First-principles data

* B<sub>2</sub>AsP (Cm): r²SCAN calculated band gap 1.2 eV
* Hf<sub>2</sub>ZrIr<sub>6</sub>Pt<sub>3</sub> (C2/m), +1.5% biaxial strain in the (001) plane: r²SCAN volume 16 Å³/atom
* Li<sub>3</sub>ScAs<sub>2</sub> (P-3m1), on the lattice of Li3GdAs2: HSE calculated smallest direct gap 1.466 eV
* spinel Sn<sub>3</sub>N<sub>4</sub> (Fd-3m): PET-OMat-S+D3(BJ) (machine-learned potential) volume 13 Å³/atom
* AlN (Fm-3m), -3.6% biaxial strain in the (001) plane: AM05 static dielectric constant 20 [experiment: unstrained AlN (P63mc): static permittivity 9.1 (zero frequency)]
* scrutinyite-type SnO<sub>2</sub>, +2.4% biaxial strain in the (001) plane, other dimensions held: HSE calculated smallest direct gap 2.617 eV [experiment: SnO2 (Pbcn): band gap 3.74 eV (film, optical transmission)]
* alpha-SnO (P4/nmm), -2% uniaxial strain along [110]: rVV10 volume 19 Å³/atom [experiment: unstrained SnO (P4/nmm): volume 17.46 Å³/atom (diffraction)]
* KHF (C2/m): GGA-PBEsol calculated smallest direct gap 6.317 eV
* YAg<sub>2</sub>Ga<sub>2</sub> (Fmmm): BEEF-vdW volume 20 Å³/atom
* CaGe4O9 (C2), -1% biaxial strain in the (010) plane: LDA energy relative to the unstrained cell 1.735 meV/atom, mean in-plane stress, positive in tension -2.419 GPa
* W<sub>2</sub>AlSi<sub>3</sub> (P4mm): HSE calculated band gap 0.0 eV
* delta′-NbN (P63/mmc): GGA-PBEsol density of states within about 0.4 eV of the Fermi level 0.218 states/eV per atom, Drude plasma energy (mean over directions) 3.477 eV, Drude plasma energy (in the basal plane) 3.239 eV, Drude plasma energy (along c) 3.909 eV, resistivity times mean free path, ρλ (mean over directions) 20.70 10⁻¹⁶ Ω m², resistivity times mean free path, ρλ (in the basal plane) 24.17 10⁻¹⁶ Ω m² [experiment: NbN (Fm-3m): plasma energy 9.15 eV (film, Drude-Lorentz fit to a published dielectric function)]
* HfMoS3Te (P3m1): GGA-PBEsol density of states within about 0.2 eV of the Fermi level 0.608 states/eV per atom
* BaPdAgIn (R3m): MACE-MPA-0 (machine-learned potential) bulk modulus 35 GPa
* PbSn2ZnS4 (Cm): HSEsol lowest optical phonon at the zone centre (negative if imaginary) 49.34 cm⁻¹
* SnBr<sub>2</sub> (C2/m): r2SCAN+rVV10 (remark: without LO-TO splitting) highest zone-center phonon 166 cm-1
* B<sub>2</sub>PSb (R3m), at 12 GPa: GLLB-SC calculated band gap 0.4 eV
* Cd<sub>4</sub>Zn<sub>3</sub>Te<sub>7</sub> (R3m): HSE calculated band gap 1.6 eV
* Pb<sub>4</sub>SnS<sub>4</sub>Se (R3m): r2SCAN+rVV10 (remark: doubtful) electron effective mass 0.13 m_e
* rock-salt CaO, +0.8% uniaxial strain along [110]: rigid-ion Morse (force field) energy relative to the unstrained cell 0.376 meV/atom, uniaxial stress, positive in tension 1.107 GPa
* Co<sub>4</sub>Al<sub>4</sub>SiGe<sub>3</sub> (I4mm): r²SCAN (remark: doubtful: the cells may be in different spin or electronic states, so their differences needn't come from the stated change) energy of mixing from CoAlGe and CoAlSi in the P4/nmm structure -2.318 meV/atom
* ZrV2C2 (R-3m): RPA@r2SCAN formation energy -0.6 eV/atom
* SiO<sub>2</sub> (P2<sub>1</sub>/c): GGA-PBEsol volume 15 Å³/atom [experiment: SiO2 (P3221): volume 12.55 Å³/atom (diffraction)]
* FeIn2 (Fmmm), on the lattice of FeSn2: LDA density of states within about 0.4 eV of the Fermi level 0.722 states/eV per atom, largest spin moment on one atom 2.067 μB
* chalcopyrite CuInS<sub>2</sub> (I-42d), -1% biaxial strain in the (100) plane: PET-MAD-S 1.6 (machine-learned potential) lowest optical phonon at the zone centre (negative if imaginary) 62.45 cm⁻¹
* SrRuTeO<sub>6</sub> (P312): HSE volume 14 Å³/atom
* TaPtCu<sub>4</sub> (F-43m): PET-OMat-S (machine-learned potential) longitudinal speed of sound in a polycrystal 4.652 km/s, transverse speed of sound in a polycrystal 2.448 km/s, elastic Debye temperature 345.9 K
* 4H-ZnS: CHGNet 0.3.0 (machine-learned potential) volume 20 Å³/atom [experiment: volume 19.81 Å³/atom (4-layer polytype, diffraction)]
* Ti<sub>2</sub>Ru<sub>3</sub>Al (P4/mmm), +1.2% biaxial strain in the (001) plane: MS-B86bl energy relative to the unstrained cell 4.875 meV/atom, mean in-plane stress, positive in tension 5.225 GPa
* Ga2Al3P4As (Imm2), +2.4% biaxial strain in the (010) plane, other dimensions held: SevenNet-0 (machine-learned potential) energy relative to the unstrained cell 13.14 meV/atom, mean in-plane stress, positive in tension 3.942 GPa
* Rb<sub>3</sub>AuI<sub>2</sub> (I4/mmm): rev-vdW-DF2 (remark: doubtful) hole mass (harmonic mean over directions) 1.939 m_e
* CsLaMo<sub>2</sub>O<sub>8</sub> (P-3m1): BEEF-vdW electron effective mass 1.70 m_e